First-principles data

FeMgPbH6 (F-43m) (at p = 12 GPa) was studied in HSEsol, where its calculated lowest direct band-gap energy E_dir equals 2.065 eV. SnGe3Si2N8 (Pm) (uniaxial strain ∥ [010]: +1.6%, transverse dimensions constant) was studied in PBEsol, where its calculated lowest direct band-gap energy E_dir equals 2.070 eV. Within r2SCAN, Cs2ClBr (P4/mmm) is found to have a calculated lowest direct band-gap energy E_dir of 5.416 eV. An isolated sheet of Ga3TeSeS (ε_biax = +1.5% in plane) was studied in PBE0@PBE, where its calculated lowest direct band-gap energy E_dir equals 3.018 eV. Within LAK, Mg2P2O7 (C2/m) (on the lattice of Mg2As2O7) is found to have a calculated lowest direct band-gap energy E_dir of 5.754 eV. In the lab, Zn4CdS5 (alloy, F-43m) shows a band gap of 3.25 eV (film, 190 nm, optical absorption). Zn4CdS5 (R3m) was studied in LAK, where its calculated lowest direct band-gap energy E_dir equals 2.629 eV. Within HSE06@PBE, Zn2Cd3MgS6 (P3m1) (+1% isotropic strain within the (0001) plane) is found to have a calculated lowest direct band-gap energy E_dir of 2.386 eV. Within PBEsol, Ta2AlScO8 (P2) is found to have a calculated lowest direct band-gap energy E_dir of 3.783 eV.